According to r2SCAN meta-GGA, a neutral Al vacancy defect (next to 6 Al and 6 Ti) in orthorhombic Al2Ti in Cmcm (supercell of 36 atoms) has a DOS within ~0.4 eV of EF of 0.649 states/eV per atom.

At the DFT (PBE) level, the (110) facet of LiF (film 15.6 angstroms in thickness) shows an ionization potential (IP) of 7.15 eV. When LiF (Fm-3m) is measured, the ionisation energy is 12.3 eV (approximate; called work function, vacuum level to valence band top).

At the HSE06@PBE level, alpha-GeSe in Pnma shows a calculated Eg of 1.20 eV. Measurements on it find a band gap of 1.0 eV (single crystal, optical absorption).

According to DFT (PBEsol), rhombohedral ordered Sn0.75Ge0.25Te in R3m has an E_form of -0.22 eV per atom.

At the DFT (PBEsol) level, Sr2CaMgF8 in I4/mmm (remark: doubtful: the cell and its end members may not have kept one structure) shows an enthalpy of mixing ΔH_mix from the P4/mmm end members SrCaF4 and SrMgF4 of 3.280 meV atom⁻¹.

According to WC, the (010) surface of IrCS4 in P21/c (8.5 Å film) has a DOS within ~0.2 eV of EF of 0.322 states/eV per atom.

According to DFT (PBEsol), the (001) facet of orthorhombic NiTiSi in Pnma (film 7.0 angstroms in thickness) has a DOS within ~0.2 eV of EF of 1.034 states/eV per atom.

At the r2SCAN meta-GGA level, Al replacing Hg (8-fold site) in rhombohedral Hg2MgLi4Ge in R3m (on 1 of 8 sublattice sites) (remark: doubtful: it includes the strain energy of another functional's geometry) shows a substitution energy E_sub of 0.61 eV.

According to MS2, GeSi4C in P3m1 has a DOS within ~0.2 eV of EF of 0.082 states/eV per atom.

At the PBE+D3(BJ) level, a sheet of TiSnS2Se2 in Pm (1 layer) shows a cleaving energy of 0.39 J/m^2.

According to r2SCAN+D3(BJ)-ATM, monoclinic ordered Na0.5Li0.5Ga4 in C2/m (remark: doubtful: it includes the strain energy of another functional's geometry) has an E_form of -0.17 eV per atom.

At the DFT (PBEsol) level, monoclinic ordered Hf0.5Ti0.5O2 in P2/c shows a mass density of 6.333 g/cm^3, an average nearest-neighbor distance ⟨dNN⟩ of 1.949 Å, a cell parameter a of 5.480 Å, a cell length b of 5.493 Å, a c-axis length of 5.739 Å and an angle β between the conventional lattice vectors a and c of 118.2 degrees. When Hf0.5Ti0.5O2 (Pbcn) is measured, the density is 7.21 g/cm³.

At the PBE+D3 level, P substituting for Se (site 1 of 4) in In3GaSe4 in P3m1 (1 in 16) (remark: doubtful) shows a net μ_spin per cell of 0.164 Bohr magnetons and a maximum spin magnetic moment on a single atom of 0.042 Bohr magnetons.

At the PET-MAD-S 1.6 (machine-learned potential) level, Au6Cu in R-3m shows a C44 of 21.39 GPa.

At the PBE+D3(BJ) level, Si replacing Ga (next to 1 In and 3 Se) in trigonal ordered In0.5Ga0.5Se0.75Te0.25 in P3m1 (on 1 of 8 sublattice sites) (remark: doubtful) shows a net μ_spin per cell of 0.333 Bohr magnetons and a maximum spin magnetic moment on a single atom of 0.033 Bohr magnetons.

According to PBE+D3(BJ), Mg2AsI in R3m (remark: doubtful: it includes the strain energy of another functional's geometry) has an E_form of -0.63 eV per atom.

At the DFT (PBEsol) level, the (11-20) facet of trigonal ordered Sc0.25In0.25Al0.5N in P3m1 (film 5.0 angstroms in thickness) shows an average nearest-neighbor distance ⟨dNN⟩ of 1.915 Å, an extent of the slab's atomic coordinates along the surface normal of 3.593 Å and a shortest interatomic distance of 1.796 Å.

At the DFT-LDA level, a neutral W vacancy defect in a sheet of WTe2 (Te-rich limit, 36-atom supercell) (remark: doubtful: it includes the strain energy of another functional's geometry) shows a defect formation energy of 3.43 eV.

At the SevenNet-l3i5 (machine-learned potential) level, LiBiO3 in R-3 shows a G_VRH of 16.65 GPa, an aggregate Young's modulus Y (VRH) of 45.93 GPa, a C11 of 154.6 GPa, a C12 of 73.39 GPa, a C13 of 22.73 GPa and a C33 of 78.64 GPa.

According to DFT (PBEsol), trigonal Bi3Cu2Au in P-3m1 has a DOS within ~0.4 eV of EF of 0.440 states/eV per atom.

According to DFT (PBEsol), orthorhombic Ta2SnCaO7 in Imma has a hole effective mass (harmonic mean over directions) of 0.880 m₀.

According to DFT (PBEsol), a neutral C-on-Si antisite (next to 3 C) in Si5C3 in P1 (32-atom cell, C-rich) (remark: doubtful: it relaxed to a cell whose proportions differ from the given one's by over 8%) has a defect formation energy of 2.35 eV.

According to HSE06@PBE, the (10-10) facet of wurtzite GaP in P63mc (film 6.7 angstroms in thickness) has an ionization potential (IP) of 5.78 eV. When GaP (F-43m) is measured, the ionisation energy is 5.86 eV.

According to PBE+D3(BJ), a sheet of WSSe in Pm (1 layer) has an E_form of -0.63 eV per atom.

At the DFT (PBE) level, a neutral As vacancy defect (site 3 of 7) in monoclinic Al6GaAs7 in Cm (relative to the pure elements, supercell of 42 atoms) shows a defect formation energy of 3.97 eV.

According to HSE06@PBE, the (11-20) facet of trigonal Mg3SSe2 in P3m1 (film 6.2 angstroms in thickness) has an ionization potential (IP) of 6.61 eV.

At the DFT-LDA level, the (001) facet of orthorhombic WGeSi in Cmcm (film 4.6 angstroms in thickness) shows a calculated Eg of 0.00 eV.

According to GFN1-xTB (tight binding), monoclinic ordered Sn0.125Ge0.25Si0.625 in Cm has a volume per atom of 23.6 Å³ per atom.

According to DFT (PBE), the (010) surface of Mg2CdZnO4 in Cm (8.4 Å film) has an average nearest-neighbor distance ⟨dNN⟩ of 1.975 Å, an extent of the slab's atomic coordinates along the surface normal of 7.095 Å and a shortest interatomic distance of 1.890 Å.

At the DFT (PBE) level, hexagonal SrIn3 in P63/mmc (remark: doubtful: it includes the strain energy of another functional's geometry) shows an E_form of -0.31 eV per atom.

According to RPBE, a neutral Sn vacancy defect in trigonal ordered Sn0.2Si0.8C in P3m1 (relative to the pure elements, supercell of 40 atoms) (remark: doubtful: it includes the strain energy of another functional's geometry) has a defect formation energy of 2.74 eV.

According to DFT (PBE), the (001) facet of orthorhombic Cr2WSi6 in C222 (film 6.4 angstroms in thickness) (remark: doubtful: it includes the strain energy of another functional's geometry) has a γ_surf of 1.88 J/m^2.